Computed values

hexagonal zinc monosulfide
functional: Stillinger-Weber (force field)
remark: without LO-TO splitting
highest zone-center phonon frequency: 473 cm⁻¹
experiment: ZnS (F-43m): highest zone-centre phonon 277.5 cm⁻¹ (16 K, Raman scattering)

CsSnI2Br (space group P4/mmm), (001) in-plane biaxial strain of +2.4%
functional: LDA
remark: without LO-TO splitting
highest zone-center phonon frequency: 69 cm⁻¹

zinc-blende ZnTe, (001) in-plane biaxial strain of +2.4%
functional: PBE+D3(BJ)
remark: without LO-TO splitting
highest zone-center phonon frequency: 192 cm⁻¹
experiment: unstrained ZnTe (zinc blende, F-43m): highest zone-centre phonon 177 cm⁻¹ (single crystal, 300 K, off-resonance Raman)

GeSi3 (space group P3m1)
functional: PBE
remark: without LO-TO splitting
highest zone-center phonon frequency: 484 cm⁻¹
experiment: Si0.75Ge0.25 (diamond-type random alloy, Fd-3m): highest zone-centre phonon 502 cm⁻¹ (film, 300 K, Raman scattering)

Al2InGaO6 (space group R3)
functional: PBEsol
remark: without LO-TO splitting
highest zone-center phonon frequency: 678 cm⁻¹

Nb4MoCN4 (space group R3m)
functional: PET-OMat-S (machine-learned potential)
remark: without LO-TO splitting
highest zone-center phonon frequency: 656 cm⁻¹

MgCuO2 (space group Pmn21)
functional: PET-OMat-S (machine-learned potential)
remark: without LO-TO splitting
highest zone-center phonon frequency: 547 cm⁻¹

SnSc2Te4, two-dimensional crystal
functional: PBE
remark: without LO-TO splitting
highest zone-center phonon frequency: 228 cm⁻¹

cubic aluminum monophosphide, (001) in-plane biaxial strain of +1.6%
functional: GFN1-xTB (tight binding)
remark: without LO-TO splitting
highest zone-center phonon frequency: 359 cm⁻¹
experiment: unstrained AlP (zincblende, F-43m): zone-centre TO phonon 54.5 meV

PtCoAl2 (space group P4/mmm)
functional: PBE
remark: without LO-TO splitting
highest zone-center phonon frequency: 402 cm⁻¹

MnSe (manganese monoselenide) (space group P63/mmc), under an applied pressure of 4 GPa
functional: PET-OMat-S (machine-learned potential)
remark: not the ground state; without LO-TO splitting
highest zone-center phonon frequency: 211 cm⁻¹

Pt4Mn3Al (space group Im-3m)
functional: PBEsol
remark: not the ground state; without LO-TO splitting
highest zone-center phonon frequency: 255 cm⁻¹